DFT results

Within DFT (PBE), Ba₂LaTaO₆ in R3̄, No. 148 (uniaxially strained by -1.5% along [0001]) (remark: doubtful) is found to have a harmonic mean of the directional hole effective masses of 3.040 m₀. Within DFT (PBE), YScO₃ in R3̄c, No. 167 is found to have an electron effective mass of 0.67 m₀. Ba2TiSnO6 in P4/mmm (+1.5% biaxial strain in the (001) plane) was studied in rigid-ion Morse (force field), where its E(ε) − E(0) equals 4.572 meV/atom and its mean biaxial stress (tension positive) equals 3.546 GPa. Within DFT (PBE), Na₂OsO₄ in P6̄2m, No. 189 is found to have a volume per atom of 12.4 Å³/atom. Within MACE-MPA-0 (machine-learned potential), GaAlPSb in R3m, No. 160 is found to have a Hill shear modulus of 29.60 GPa, an E_VRH of 77.14 GPa, an elastic stiffness coefficient c11 of 108.9 GPa, an elastic stiffness coefficient c12 of 45.39 GPa, an elastic stiffness coefficient c13 of 39.59 GPa and an elastic stiffness coefficient c33 of 120.0 GPa. Within CHGNet 0.3.0 (machine-learned potential), CsAgO in I4/mmm (-0.75% uniaxial strain along [100]) is found to have a volume per atom of 28.2 Å³/atom. In the lab, unstrained CsAgO (I4/mmm) shows a volume of 26.96 Å³/atom (diffraction). Within DFT (PBE), a 2D sheet of Bi₂SSeTe is found to have an electron effective mass of 0.10 m₀. GaAl₂P₃ in P3m1, No. 156 was studied in DFT (PBEsol), where its static dielectric constant equals 11.2. Within DFT (PBE), Ta₂SSe₃ in P3m1, No. 156 (remark: doubtful: it includes the strain energy of another functional's geometry) is found to have a formation energy of -0.88 eV/atom. Within DFT (PBEsol), GeSi₃ in Cm, No. 8 (-3% biaxial strain parallel to (001)) (remark: doubtful: the gap is so narrow that the bands may be crossed or inverted) is found to have a calculated minimum direct band gap of 0.243 eV. Within revTPSS, GaIn₄P₅ in Imm2, No. 44 (under 0.5 GPa) is found to have a calculated minimum direct band gap of 0.813 eV. When Ga0.2In0.8P (alloy, F-43m) at ambient pressure is measured, the band gap is 1.54 eV (single crystal, 300 K, direct, absorption). Within PBE+U, Ba₃MnNb₂O₉ in P3̄m1, No. 164 is found to have a volume per atom of 14.5 Å³/atom. In the lab, it shows a volume of 13.93 Å³/atom (diffraction). Within DFT (PBEsol), YSc₂InN₄ in I4/mmm, No. 139 (+6.75% shear, axes [110] and [001]) (remark: doubtful: two programs disagree under PBEsol) is found to have a harmonic mean of the directional hole effective masses of 0.379 m₀. MnFePd in P3m1, No. 156 was studied in PW91 (remark: not the ground state), where its electronic density of states near the Fermi level (within about 0.2 eV) equals 0.888 states/eV per atom, its ⟨vF⟩ equals 3.116 10⁵ m/s, its spin polarization near the Fermi level equals -6.32 % and its maximum local spin moment equals 3.137 μB. Within DFT (PBE), HfSiO4 in F-43m (+1% biaxial strain in the (111) plane) is found to have a lattice parameter along the a axis of 8.267 Å, a ρ of 3.182 g cm⁻³, a mean nearest-neighbor separation of 1.686 Å, a shortest O nearest-neighbour distance of 1.636 Å, a distance from oxygen to the furthest atom in its first coordination sphere of 1.638 Å and a perpendicular strain ε⊥ along the (111) normal of -1.207 %. In experiments on unstrained HfSiO4 (hafnon (zircon type), I41/amd), the density is 6.97 g/cm³. rock-salt GeSe in Fm-3m was studied in rev-vdW-DF2, where its formation energy equals -0.25 eV/atom. In experiments on GeSe (Pnma), the formation enthalpy is -50.3 kJ/mol (298.15 K). HfTi₂N₃ in I4/mmm, No. 139 was studied in DFT (r2SCAN), where its electronic density of states near the Fermi level (within about 0.2 eV) equals 0.362 states/eV per atom. SnSi₅ in P3m1, No. 156 (+1% biaxial strain parallel to (0001)) was studied in PET-MAD-S 1.6 (machine-learned potential), where its lowest optical-branch frequency at the BZ center (negative for an imaginary mode) equals 69.53 cm^-1. Zr₂VCo₃Si₃ in Amm2, No. 38 was studied in PET-OMat-S (machine-learned potential), where its bulk elastic modulus equals 170 GPa. Within GFN1-xTB (tight binding), In₄PAs₃ in I4̄2m, No. 121 (remark: without LO-TO splitting) is found to have a highest Γ-point phonon frequency of 324 cm^-1. Ga3P2Bi in I-4m2 was studied in DFT (PBE), where its lattice parameter along the a axis equals 4.101 Å, its c-axis lattice parameter equals 17.52 Å, its ρ equals 5.410 g cm⁻³ and its mean nearest-neighbor separation equals 2.480 Å. Within r²SCAN+D3(BJ), GeS₂ in Ibam, No. 72 (+2.4% biaxial strain parallel to (001)) is found to have a lattice parameter along the a axis of 6.081 Å, a cell length b of 9.130 Å, a c-axis lattice parameter of 5.852 Å, a ρ of 2.795 g cm⁻³, a mean nearest-neighbor separation of 2.228 Å and a shortest Ge nearest-neighbour distance of 2.228 Å. In the lab, unstrained GeS2 (phase not stated) shows a density of 2.94 g/cm³ (287 K). BeS2 in Cccm was studied in DFT (PBEsol), where its Hill shear modulus equals 14.83 GPa, its E_VRH equals 39.48 GPa, its Poisson's ratio (Voigt–Reuss–Hill average) equals 0.331, its aggregate compressional wave velocity VP equals 5.468 km/s, its polycrystalline transverse sound velocity equals 2.749 km/s and its ΘD (elastic) equals 334.7 K. Within DFT (PBEsol), Cr3SnP in P-421m (remark: doubtful) is found to have an electronic density of states near the Fermi level (within about 0.2 eV) of 0.633 states/eV per atom, a spin polarization near the Fermi level of 35.69 % and a maximum local spin moment of 2.107 μB. PbCdSSe in Pmm2, No. 25 was studied in DFT (PBEsol) (remark: doubtful: it includes the strain energy of another functional's geometry), where its formation energy equals -0.43 eV/atom. Within PET-OMAD-S+D3(BJ) (machine-learned potential), ZnIn₂Se₄ in C2, No. 5 is found to have a volume per atom of 25.1 Å³/atom. In the lab, ZnIn2Se4 (I-4) shows a volume of 26.60 Å³/atom (diffraction). MgS in P6₃mc, No. 186 (under 4.5 GPa) was studied in DFT (PBEsol), where its calculated minimum direct band gap equals 3.653 eV. Within DFT (PBE), Li₄Zr₂SiGeO₁₀ in P4̄m2, No. 115 is found to have a formation energy of -2.60 eV/atom. Within DFT-LDA, Cu₂ZnSnO₄ in P3̄m1, No. 164 (under 2 GPa) is found to have a total magnetic moment per atom of 0.06 μ_B/atom. tetragonal BaTiO3 in P4mm (+1.5% biaxial strain in the (100) plane) was studied in CHGNet 0.3.0+D3(BJ) (machine-learned potential), where its volume per atom equals 13.3 Å³/atom. In the lab, unstrained BaTiO3 (P4mm) shows a volume of 12.86 Å³/atom (diffraction). ZrTiSi₂ in Pmmn, No. 59 was studied in DFT (PBEsol), where its volume per atom equals 16.2 Å³/atom. Within DFT-LDA, Ga₂AlNAs₂ in P3m1, No. 156 is found to have an elastic stiffness coefficient c33 of 202.2 GPa, an elastic stiffness coefficient c44 of 41.10 GPa, a Poisson's ratio (Voigt–Reuss–Hill average) of 0.303, an estimated Vickers hardness (empirical correlation) of 6.321 GPa, an aggregate compressional wave velocity VP of 5.402 km/s and a polycrystalline transverse sound velocity of 2.870 km/s.